When Mg2ZnO3 (P-3m1) (-1.6% uniaxial strain along [0001]) is calculated with r2SCAN meta-GGA (remark: without LO-TO splitting), the highest Γ-point phonon frequency is 640 cm-1.
We ran TPSS on Ti2Si3C5 (R3m) (remark: doubtful) and found that its hole eff. mass (directional harmonic avg.) is 1.489 m₀.
We ran PET-OMat-S (machine-learned potential) on LuGaPAs (Pmm2, orthorhombic) (-0.8% biaxial strain in the (010) plane) and found that its mean atomic volume is 26.4 Å³/atom.
We ran MACE-MPA-0 (machine-learned potential) on NaLi2Bi3S6 (C2/m, monoclinic) (-1.5% biaxial strain in the (010) plane) and found that its strain energy is 2.646 meV per atom and its average in-plane stress (tensile positive) is -1.272 GPa.
We ran DFT (PBE) on ZrMn2 (Fd-3m, cubic) (on the lattice of ZrV2) and found that its magnetic moment per atom is 0.66 μB per atom.
When SiS2 (P6222, hexagonal) is calculated with DFT (PBE), the electron effective mass m* is 0.31 m₀.
When PbGe4 (I-4m2, tetragonal) (+3.6% biaxial strain in the (001) plane) is calculated with optB88-vdW, the calculated VBM–CBM gap is 0.00 eV.
We ran mBJ on Bi3SbSeTe5 (Cm, monoclinic) and found that its calculated direct gap E_g,dir is 0.795 eV.
We ran DFT (PBE) on Pd3Ni3GeSi2 (P-6) and found that its electronic density of states near the Fermi level (within about 0.2 eV) is 0.270 states/eV per atom.
When TiCu (P63/mmc, hexagonal) is calculated with DFT (PBE), the magnetic moment per atom is 0.43 μB per atom.
We ran DFT (PBE) on RuNiSi3 (I4mm, tetragonal) and found that its ρλ figure of merit for c-axis transport is 21.29 10⁻¹⁶ Ω m².
When BAlNP (Pmc21, orthorhombic) is calculated with DFT (PBE), the E_f is -0.59 eV/atom.
When ordered Sc0.5In0.5N (C2/m, monoclinic) (+1.5% biaxial strain in the (001) plane) is calculated with r2SCAN meta-GGA, the longest In–X distance (X = first-shell neighbor) is 2.366 Å and the strain component in the direction normal to (001) is -1.167 %.
We ran PET-OMat-S (machine-learned potential) on CoAuC2Se2 (Pc, monoclinic) (-1.5% biaxial strain in the (001) plane) and found that its mean atomic volume is 13.3 Å³/atom.
We ran PBE+U on Ag5MnF8 (P-1, triclinic) and found that its magnetic moment per atom is 0.29 μB per atom.
We ran DFT (PBE) on BiAlO3 (R3m) (-2% biaxial strain in the (0001) plane) and found that its strain component in the direction normal to (0001) is 0.510 %.
We ran DFT (PBEsol) on Mo2N (R-3m, rhombohedral) and found that its mean atomic volume is 11.7 Å³/atom. As measured, Mo2N (I41/amd) has a volume of 11.76 Å³/atom (diffraction).
We ran PET-MAD-S 1.6+D3(BJ) (machine-learned potential) on In3Ga3AlAs7 (R3m) and found that its E_f is -0.40 eV/atom.
We ran PET-OMAD-S (machine-learned potential) on Na4Au2CTe (Amm2, orthorhombic) and found that its lowest optical phonon frequency at Γ (imaginary shown as negative) is 19.19 cm-1.
When CaAl2HfO6 (P4/mmm) is calculated with MS2, the hole eff. mass (directional harmonic avg.) is 0.814 m₀.
When LaScAl2O6 (R32, rhombohedral) is calculated with DFT-LDA, the electron effective mass m* is 2.35 m₀.
When Fe4SbB3O10 (Cm, monoclinic) is calculated with PBE+U, the mean atomic volume is 11.6 Å³/atom.
When smithsonite (ZnCO3) (-2.4% uniaxial strain along [0001]) is calculated with DFT (PBEsol), the unit-cell parameter a is 4.690 Å, the unit cell dimension c is 14.52 Å, the density ρ is 4.515 g cm⁻³, the nearest-neighbor distance averaged over all atoms is 1.454 Å, the shortest C–neighbor distance in the first coordination shell is 1.293 Å and the longest C–X distance (X = first-shell neighbor) is 1.293 Å. Measurements on unstrained ZnCO3 (smithsonite, R-3c) find a = 4.656, c = 15.027 Å and a density of 4.43 g/cm³ (X-ray density).
When Ag2Bi2S3Te3 (Cm) is calculated with DFT (PBE) (remark: doubtful: it includes the strain energy of another functional's geometry), the E_f is 0.00 eV/atom.